Simulation summary

## As2 Na1 Pt2 in No. 11
r2SCAN meta-GGA results
volume: 19.2 Å³ per atom

## Ir1 Ru3 Si2 in No. 123
DFT (PBE) results
volume: 13.2 Å³ per atom

## Hg1 La3 N1 in No. 74, treated as non-magnetic
r2SCAN meta-GGA results
volume: 26.6 Å³ per atom

## Ba4SnTeS4 in P4/nmm
r2SCAN meta-GGA results
volume: 33.1 Å³ per atom

## Ag1 Ba1 La1 S3 in No. 63
r2SCAN+rVV10 results
volume: 25.9 Å³ per atom

## Cs2 H5 Ru1 in No. 8
r2SCAN meta-GGA results
volume: 19.2 Å³ per atom

## Li1 Pb1 Zr1 in No. 194
r2SCAN meta-GGA results
volume: 20.3 Å³ per atom

## Li5 N3 Si1 in No. 12
DFT (PBE) results
volume: 9.0 Å³ per atom

## Cu2V2O7 in Fdd2
r2SCAN+U results
volume: 12.8 Å³ per atom
experimental value: volume = 12.71 Å³/atom (diffraction)

## rock-salt ZrS in Fm-3m
DFT (PBE) results
volume: 17.9 Å³ per atom
experimental value: ZrS (P4/nmm): volume = 19.88 Å³/atom (diffraction)

## NiAs-type vanadium monosulfide
DFT (PBE) results
volume: 13.3 Å³ per atom
experimental value: volume = 14.21 Å³/atom (diffraction)

## Heusler Co2TiGa
DFT (PBE) results
volume: 12.4 Å³ per atom
experimental value: volume = 12.50 Å³/atom (diffraction)